Simulation summary

We ran HSE on TaW2N3 in P4/mmm, No. 123 and found that its volume is 12 Å³ per atom.
When Ba2MgO3 in P-3m1, No. 164 is calculated with WC, the volume is 17 Å³ per atom.
When YCuMg5 in P4/mmm is calculated with r²SCAN, the volume is 23 Å³ per atom.
We ran GGA-PBEsol on ordered LaHf0.75Zr0.25Ge in C2/m, No. 12 and found that its volume is 24 Å³ per atom.
When orthorhombic nickel monogermanide in Pnma, No. 62 ((001) biaxial strain, ε = -3%) is calculated with HSE12s, the volume is 13 Å³ per atom. As measured, unstrained NiGe (Pnma) has a volume of 13.40 Å³/atom (diffraction).
We ran PBEsol+D3(BJ) on Na3AuO in Pm-3m, No. 221 ((001) biaxial strain, ε = +2%) and found that its volume is 18 Å³ per atom.
We ran AM05 on ordered NbAs0.5P0.5 in Pmc21, No. 26 and found that its volume is 17 Å³ per atom.
When Sc3HfN4 in Cmmm, No. 65 is calculated with revTPSS, the volume is 11 Å³ per atom.
We ran optB88-vdW on ordered Sn0.5Ge0.5 in P4/nmm, No. 129 and found that its volume is 25 Å³ per atom.
We ran HISS on IrIn2 in C2/m, No. 12 and found that its volume is 20 Å³ per atom.
When TiRuFeGe in F-43m (+3% uniaxial strain along [001]) is calculated with HISS, the volume is 13 Å³ per atom.
We ran LAK on TiRhAs in F-43m, No. 216 (-1% [111] uniaxial strain) and found that its volume is 17 Å³ per atom. When unstrained TiRhAs (Pnma) is measured, the volume is 14.88 Å³/atom (diffraction).
When LuScV2O8 in I-4m2, No. 119 is calculated with GGA-PBEsol, the volume is 12 Å³ per atom.
We ran SevenNet-l3i5 (machine-learned potential) on FePd5 in P-62m, No. 189 and found that its volume is 15 Å³ per atom.
When AgNi2AlO4 in I-42m, No. 121 ((110) biaxial strain, ε = +2.4%) is calculated with LDA+U (remark: doubtful: the cell isn't fully relaxed), the volume is 11 Å³ per atom.
We ran GGA-PBEsol on SrMg6In2 in P4/mmm, No. 123 and found that its volume is 25 Å³ per atom.
We ran HSE on BaMgAg2Al in Imm2, No. 44 and found that its volume is 26 Å³ per atom.
We ran r²SCAN+D3(BJ)-ATM on LaCuAlSi2 in I4mm and found that its volume is 18 Å³ per atom.
We ran r²SCAN+SOC on YPt3Ge in P4mm, No. 99 and found that its volume is 19 Å³ per atom.
When MgFeF6 in R-3, No. 148 ((0001) biaxial strain, ε = +0.8%) is calculated with r²SCAN (remark: doubtful: two programs disagree under PBEsol), the volume is 12 Å³ per atom.
When Sr2RuAlO6 in Fm-3m, No. 225 ((001) biaxial strain, ε = +1%) is calculated with r²SCAN (remark: not the ground state), the volume is 12 Å³ per atom.
When GaSbO3 in R3m, No. 160 is calculated with MACE-MPA-0 (machine-learned potential), the volume is 13 Å³ per atom.
When NiAu4Ag in P4/mmm, No. 123 is calculated with OFR2, the volume is 16 Å³ per atom.
We ran PET-OMAD-S (machine-learned potential) on WSTe in F-43m, No. 216 and found that its volume is 22 Å³ per atom.
We ran r²SCAN on BaAu2P2 in P21/m, No. 11 (remark: doubtful: this method may have relaxed the cell to another structure than the given one) and found that its volume is 22 Å³ per atom.
When Na3VS2Se2 in Fmm2, No. 42 is calculated with OFR2, the volume is 22 Å³ per atom.
When B3N2As in I-4m2, No. 119 (2.5 GPa) is calculated with PET-OMat-S+D3(BJ) (machine-learned potential), the volume is 8 Å³ per atom.
When AgCuSb in F-43m (-4.5% biaxial strain in the (001) plane) is calculated with PET-OMAD-S (machine-learned potential), the volume is 18 Å³ per atom.
When Co3NiMn4 in Im-3m, No. 229 is calculated with HSE, the volume is 13 Å³ per atom.
When W2Al in P-3m1 is calculated with BEEF-vdW, the volume is 16 Å³ per atom.
We ran r²SCAN on Rb5AgO2Te in P4/mmm, No. 123 and found that its volume is 34 Å³ per atom.
When tritantalum pentanitride in Cmcm, No. 63 is calculated with r²SCAN, the volume is 13 Å³ per atom. Experimentally, Ta3N5 (Cmcm) has a volume of 12.73 Å³/atom (diffraction).